Simulation summary

When BaFeF4 in Cmc21 is calculated with r²SCAN+U, the volume is 15.2 Å^3/atom. In the lab, BaFeF4 (Cmc21) shows a volume of 15.33 Å³/atom (diffraction).
We ran PBEsol on Gd-211 (BaGd2CuO5) and found that its volume is 13.8 Å^3/atom. When it is measured, the volume is 14.16 Å³/atom (diffraction).
We ran vdW-DF-cx on KFeO2 in Pbca and found that its volume is 15.2 Å^3/atom. As measured, it has a volume of 15.55 Å³/atom (diffraction).
We ran optB88-vdW on ScNi2 in Fd-3m and found that its volume is 13.6 Å^3/atom. Measurements on it find a volume of 13.84 Å³/atom (diffraction).
We ran MS2 on CaMn2O4 marokite and found that its volume is 10.8 Å^3/atom. As measured, CaMn2O4 (Pbcm) has a volume of 10.64 Å³/atom (2 K, diffraction).
When zinc-blende AlP in F-43m is calculated with r²SCAN-L, the volume is 20.4 Å^3/atom.
When zircon-type ScPO4 in I41/amd is calculated with HSEsol, the volume is 10.2 Å^3/atom. When ScPO4 (I41/amd) is measured, the volume is 10.50 Å³/atom (diffraction).
We ran r²SCAN0 on Tl2O3 in Ia-3 and found that its volume is 14.3 Å^3/atom. Measurements on it find a volume of 14.61 Å³/atom (diffraction).
When Cs2SO4 in Pnma is calculated with PBEsol, the volume is 19.9 Å^3/atom. When Cs2SO4 (Pnma) is measured, the volume is 20.13 Å³/atom (diffraction).
When half-Heusler DyNiSb is calculated with revPBE, the volume is 21.8 Å^3/atom. When it is measured, the volume is 20.92 Å³/atom (diffraction).
When LaIr3 in R-3m is calculated with PBEsol, the volume is 18.1 Å^3/atom.
We ran r²SCAN+D4 on SrB4O7 in Pmn21 and found that its volume is 8.3 Å^3/atom. In experiments on it, the volume is 8.37 Å³/atom (diffraction).
When rock-salt KI is calculated with PBEsol, the volume is 43.0 Å^3/atom. Experiment gives it a volume of 43.78 Å³/atom (diffraction).
We ran r²SCAN+D4 on tetragonal CsO2 and found that its volume is 23.8 Å^3/atom. As measured, CsO2 (I4/mmm) has a volume of 24.55 Å³/atom (diffraction).
We ran HSEsol on DyFeO3 in Pnma and found that its volume is 10.9 Å^3/atom. Experiment gives DyFeO3 (Pnma) a volume of 11.31 Å³/atom (293 K, diffraction).
We ran RPBE on NaBH4 in P42/nmc and found that its volume is 10.2 Å^3/atom.
When pyrite-type CoSe2 is calculated with PBE, the volume is 16.7 Å^3/atom. Experiment gives it a volume of 16.76 Å³/atom (diffraction).
We ran PBE on RbBi2 in Fd-3m and found that its volume is 38.1 Å^3/atom.
We ran HSEsol on CsCl-type CsAu in Pm-3m and found that its volume is 37.6 Å^3/atom. In experiments on CsAu (Pm-3m), the volume is 38.71 Å³/atom (diffraction).
When ZnCr2Se4 in Fd-3m is calculated with B3LYP, the volume is 21.9 Å^3/atom.
When Ag2MoI4O14 in C2/c is calculated with PBE, the volume is 15.8 Å^3/atom. When it is measured, the volume is 14.80 Å³/atom (293 K, diffraction).
When orthorhombic ZnAs is calculated with MS2, the volume is 18.9 Å^3/atom. As measured, ZnAs (Pbca) has a volume of 19.49 Å³/atom (300 K, diffraction).
We ran vdW-DF-cx on tetragonal Na3SbS4 and found that its volume is 22.9 Å^3/atom. Experimentally, Na3SbS4 (P-421c) has a volume of 23.39 Å³/atom (diffraction).
When perovskite NdScO3 is calculated with vdW-DF3-opt2, the volume is 12.9 Å^3/atom. As measured, it has a volume of 12.91 Å³/atom (diffraction).